At the HISS level, the point defect Co(Ni) in In5Ni2Zr (C2/m, #12) (substitution level 1/8) shows a DOS within ~0.4 eV of E_F of 0.269 states/eV per atom.
According to GAM, a neutral vanadium-on-Mo antisite defect (site 2 of 3) in Mo5N8V3 (P-3m1, #164) (32-atom supercell, elemental reference states) (remark: doubtful: it includes the strain energy of another functional's geometry) has an E_f of -1.28 eV.
At the TM level, TiW2NbO8 (Pmm2) shows a DOS within ~0.4 eV of E_F of 0.445 states/eV per atom.
According to HSE06, the point defect As(Ru) in Al3Ru2 (I4/mmm, #139) (dopant: As, 10%) has a DOS within ~0.4 eV of E_F of 0.254 states/eV per atom.
According to PBEsol, the point defect V(In)^{0} in HfInMn4 (F-43m, #216) (24 atoms/cell) has a mean outward relaxation of the nearest neighbours around the defect of -0.036 Å and a greatest distance moved by any host atom of 0.112 Å.
At the GAM level, the point defect As(Si) in HfPdSi (Pnma, #62) (substitution level 1/8) shows an energy of substitution of 1.29 eV.
According to r2SCAN, the point defect Nb(V) (site 2 of 3) in Ba5O14V5 (P-3m1, #164) (substitution level 1/5) has a lattice constant a of 5.831 Å, a length of lattice vector c of 12.02 Å, a mean dopant–neighbour distance over the 6 closest atoms of 2.026 Å and a per-atom volume change ΔV/V_0 of 1.880 %.
At the r2SCAN level, Cu2LaP2 (I4/mmm, #139) shows a DOS within ~0.2 eV of E_F of 0.318 states/eV per atom.
At the BEEF-vdW level, In substituting for Ge (site 2 of 2) in MnFe2Ge3 (Cmmm) (1 in 18) (remark: doubtful: it includes the strain energy of another functional's geometry) shows an energy of substitution of 0.68 eV.
According to HSE12s, the (110) surface of P2ScZr (P4/mmm, #123) (5.2 Å thick film) has a computed band gap E_g of 0.00 eV.
According to vdW-DF, the (010) surface of InLaPo2 (Amm2, #38) (8.9 Å thick film) has a surface energy γ of 0.50 J m⁻².
According to HSE06, the (10-10) surface of CaO (P6_3/mmc, #194) (10.3 Å thick film) has a computed band gap E_g of 3.72 eV. In the lab, bulk CaO (Fm-3m) shows a band gap of 7.03 eV.
At the r2SCAN+rVV10 level, the point defect Pd(Ti) in CsCl-type CoTi (substitution level 1/16) shows an energy of substitution of 0.60 eV.
According to HSE06, WMo3C2 (P2) has a DOS within ~0.4 eV of E_F of 0.432 states/eV per atom.
At the BEEF-vdW level, the (010) surface of CaCuIrLa (Amm2, #38) (10.1 Å thick film) shows a DOS within ~0.2 eV of E_F of 0.701 states/eV per atom.
According to r2SCAN, LaOSbZn (R-3m, #166) has a computed largest gap near E_F of 0.490 eV and a computed E_gap (HOMO-LUMO) of 0.490 eV.
According to HSE06, GeO4Zn2 (I-42d, #122) has a V/N of 12.2 A^3/atom. Experiment gives GeO4Zn2 (R-3) a volume of 13.41 Å³/atom (diffraction).
According to r2SCAN+rVV10, Zr2N2AtI (C2/c) (remark: doubtful: it includes the strain energy of another functional's geometry) has a mixing enthalpy with respect to Pmmn ZrNAt and Pmmn ZrNI of -0.401 meV per atom.
According to PBEsol+DMFT, the point defect Pb(In) in Cu6InO8 (Fm-3m, #225) (substitution level 1/4) has a largest local d moment surviving at long times in the paramagnet of 0.660 μ_B and a maximum instantaneous local moment of a d shell of 0.914 μ_B.
At the HSE06 level, the point defect V(O)^{0} (site 2 of 3) in CoGeO3 (C2/c, #15) (40 atoms/cell) shows a computed largest gap near E_F of 3.181 eV, a computed E_gap (HOMO-LUMO) of 3.181 eV, a net magnetic moment of the simulation cell (spin only) of 24 μ_B and a maximum site-projected spin moment of 2.710 μ_B.
At the r2SCAN+SOC level, the (110) surface of Co2Pt3 (I4/mmm, #139) (3.8 Å thick film) shows a DOS within ~0.2 eV of E_F of 0.920 states/eV per atom, a maximum site-projected spin moment of 2.234 μ_B and a maximum absolute m_orb over all atomic sites of 0.121 μ_B.
At the r2SCAN+SOC level, the (110) surface of Ba5Ag (P4/mmm) (8.8 Å film) shows a vacuum work function of 2.29 eV.
At the MEAM (force field) level, Fe2MnNi3 (P4/nmm, #129) shows a G_VRH of 67.77 GPa, a VRH Young's modulus of 180.1 GPa, a c11 of 223.8 GPa, a c12 of 162.4 GPa, a c13 of 129.9 GPa and a c33 of 283.8 GPa.
At the HSE06 level, the (110) surface of V5Cr3 (P4/mmm) (6.1 Å film) shows a vacuum work function of 4.89 eV.
According to r2SCAN+D3(BJ), AuK5O2Pt (P4/mmm, #123) has a computed E_gap (HOMO-LUMO) of 0.104 eV.
According to r2SCAN, the (10-10) surface of Cd6SSe5 (P31m) (12.8 Å film) has a computed lowest direct band-gap energy E_dir of 1.786 eV.
According to PBEsol, the point defect V(Co)^{0} (site 6 of 6) in Co3Cu2 (Cm, #8) (30 atoms/cell) has a DOS within ~0.4 eV of E_F of 1.005 states/eV per atom, a spin polarisation in the vicinity of the Fermi level of -62.91 %, a net magnetic moment of the simulation cell (spin only) of 27.17 μ_B and a maximum site-projected spin moment of 1.667 μ_B.
According to rev-vdW-DF2, a neutral Pt vacancy in TiPtS2Se2 (Pm) (24-atom cell, from the pure elements) (remark: doubtful: it includes the strain energy of another functional's geometry) has an E_f of 2.28 eV.
According to HSE06, Ag3MnS4 (I-42m, #121) has a computed band gap E_g of 0.00 eV.
At the HSE06 level, Hf2Mg3 (R-3m, #166) shows a computed band gap E_g of 0.00 eV.
At the PBEsol level, Co7Ni2 (P-31m) shows a ΔE_f of 0.01 eV atom⁻¹.
At the r2SCAN level, Au3Zn (P-6m2, #187) shows a ΔE_f of -0.09 eV atom⁻¹.